Calculations on Ag₆CdGa (No. 123) with DFT-r2SCAN yield a density of states within about 0.2 eV of the Fermi energy of 0.304 states/eV per atom.

With DFT-PBEsol, we obtain for Sb₂O₂Se (No. 71) a cell volume per atom of 21 A^3/atom.

Calculations on AgBC₄N₄ (No. 215) with HSE03 yield a calculated lowest direct band-gap energy E_dir of 5.865 eV and a median optical excitation energy of 9.496 eV.

With DFT-r2SCAN, we obtain for Al4CO4 (Cmc21) (+2% biaxial strain in the (001) plane, other dimensions held) (remark: doubtful) a hole effective mass (harmonic mean over directions) of 6.077 m_e.

Calculations on In₃Al₂P₂N₂As (No. 6) with DFT-r2SCAN yield a formation enthalpy of -0.3 eV/atom.

Calculations on CdGeCl₆ (No. 148) with SevenNet-0+D3(BJ) (machine-learned potential) yield a formation enthalpy of -1.0 eV/atom.

With BEEF-vdW, we obtain for CrPt (Pmma) (-2% biaxial strain in the (001) plane) a total magnetic moment per atom of 0.0 Bohr magnetons per atom.

With SCAN, we obtain for SrPtGa₂Si (No. 107) (remark: doubtful: it includes the strain energy of another functional's geometry) a formation enthalpy of -0.8 eV/atom.

Calculations on La₂NiSnO₆ (No. 123) (1.5 GPa) with DFT-r2SCAN yield a dilatation ΔV/V of -0.836 %.

Calculations on BeHgPbSe₄ (No. 39) with DFT-PBEsol yield a total energy with respect to the I4̄-ordered phase of 26.59 meV/atom.

Calculations on TiWAl10 (P312) with AM05 (remark: doubtful: it includes the strain energy of another functional's geometry) yield a formation enthalpy of -0.2 eV/atom.

With r²SCAN+D3(BJ), we obtain for HI3 (P21/m) a hole effective mass (harmonic mean over directions) of 1.391 m_e and a median optical excitation energy of 4.968 eV.

Calculations on MnAu₃Cu (No. 15) with DFT-HSE06 yield a density of states within about 0.2 eV of the Fermi energy of 0.253 states/eV per atom, an electron spin polarization in an energy window around EF of -12.51 % and a largest local magnetic moment (spin contribution) of 4.426 Bohr magnetons.

Calculations on CsKInBi (No. 160) (0.5 GPa) with DFT-HSE06 yield a cell volume per atom of 43 A^3/atom.

Calculations on Li₂GaMnSe₄ (No. 10) (FM state) with N12 (remark: doubtful: it includes the strain energy of another functional's geometry) yield a formation enthalpy of -0.6 eV/atom.

Calculations on LuSiNO₂ (No. 74) with DFT-r2SCAN yield an electron band mass of 0.55 m_e.

With DFT-HSE06, we obtain for K₄NiO₄ (No. 12) (FM state) a largest local magnetic moment (spin contribution) of 1.017 Bohr magnetons.

With DFT-PBEsol, we obtain for Y₆Ir₄AgAu (No. 139) a lowest optical phonon frequency at Γ (imaginary shown as negative) of 50.71 1/cm.

Calculations on SbF₃ (No. 173) (4 GPa) with SevenNet-0+D3(BJ) (machine-learned potential) yield a cell volume per atom of 14 A^3/atom. Experiment gives SbF3 (Ama2) at ambient pressure a volume of 16.76 Å³/atom (diffraction).

With HISS, we obtain for C₇H₉NO₂Se (No. 1) (remark: doubtful) a hole effective mass (harmonic mean over directions) of 2.751 m_e.

With TPSSh, we obtain for CsY₂F₇ (No. 65) a calculated electronic band gap of 8.4 eV.

Calculations on PbSn₂CdTe₄ (No. 25) with DFT-HSE06 yield a calculated electronic band gap of 0.0 eV.

With DFT-PBEsol, we obtain for HgZn₂Te₃ (No. 8) (Imm2 atomic arrangement) a total energy with respect to the Cc-ordered phase of 0.718 meV/atom.

With DFT-r2SCAN, we obtain for TiMo₄ (No. 12) (+3% equibiaxial strain in (010), other strain components zero) a mean NN distance of 2.721 Å, a shortest Ti–X distance (X in the first shell) of 2.775 Å and a distance from Ti to its farthest first-shell neighbor of 2.859 Å.